Calculated properties

We ran TASK on a neutral As vacancy (site 3 of 4) in Ga2AlPAs2 (C2) (48-atom cell) (remark: doubtful) and found that its calculated widest band gap in the vicinity of the Fermi level is 0.777 eV.

When substitutional Zr on the Hg site (Zr_Hg) in beta-mercury(II) sulfide (dopant: Zr, 25%) is calculated with DFT (r2SCAN), the a is 6.054 Å and the ⟨d⟩ from the doped site to its 4 NNs is 2.440 Å.

We ran r2SCAN+D3(BJ)-ATM on a neutral Pd-site vacancy (V_Pd) (site 3 of 4) in Pd₉Nb₂Y (I4/mmm, #139) (24 atoms/cell) and found that its density of states within about 0.4 eV of the Fermi energy is 0.424 states/eV per atom.

When CuS₂C₂O₆F₆ (P1̄, #2) is calculated with r2SCAN+D3(BJ), the average volume per atom is 12.5 Å^3/atom. Measurements on it find a volume of 13.02 Å³/atom (diffraction).

We ran hybrid DFT (HSE06) on a neutral vanadium-site vacancy (v_V) in VNb₄N₅ (P6̄m2, #187) (40-atom cell, μ_i = μ_i(pure element)) (remark: doubtful: it includes the strain energy of another functional's geometry) and found that its formation energy is 3.99 eV.

We ran DFT (r2SCAN) on substitutional In on the Au site (In_Au) in AgAu₄ (C2/m, #12) (substituted fraction x = 1/24) and found that its substitution energy is -0.43 eV.

We ran mBEEF on a neutral N-site vacancy (V_N) in lithium magnesium nitride (F4̄3m, #216) (48-atom cell, μ_i = μ_i(pure element)) and found that its formation energy is 5.22 eV.

We ran DFT (PBEsol) on substitutional Zr on the Ca site (Zr_Ca) (site 2 of 3) in ordered Sr₀.₅Ca₂.₅Mg₂ (P4/mmm, #123) (substituted fraction x = 1/20) and found that its density of states within about 0.4 eV of the Fermi energy is 0.983 states/eV per atom.